We ran PET-OMAD-S (machine-learned potential) on BeSnGe2P4 (I-4) and found that its volume is 20 Å3/atom.

When SrBi2O4 (C2/m) (ε_biax = -3% in the (100) plane) is calculated with rev-vdW-DF2, the volume is 18 Å3/atom.

When ordered In2.5Ga0.5N2Sb (Pmm2) is calculated with r2SCAN, the volume is 20 Å3/atom.

We ran LAK on Pt3Al (Pm-3m) (+2% biaxial strain in the (111) plane) and found that its volume is 16 Å3/atom.

When SiO2 (silica) (P2_12_12_1) (ε_biax = +2% in the (010) plane) is calculated with non-SCC DFTB (tight binding), the volume is 14 Å3/atom. When unstrained SiO2 (P3121) is measured, the volume is 12.58 Å³/atom (diffraction).

When tetragonal BaCu2S2 (-1.5% [110] uniaxial strain) is calculated with r2SCAN, the volume is 19 Å3/atom. In the lab, unstrained BaCu2S2 (Pnma) shows a volume of 19.67 Å³/atom (diffraction).

When NpSb (neptunium antimonide) (P4/mmm) is calculated with r2SCAN (remark: doubtful: it relaxed to a cell whose proportions differ from the given one's by over 8%), the volume is 28 Å3/atom. When NpSb (Fm-3m) is measured, the volume is 30.58 Å³/atom (diffraction).

When Ca4GeTe2S3 (C2) is calculated with r2SCAN, the volume is 27 Å3/atom.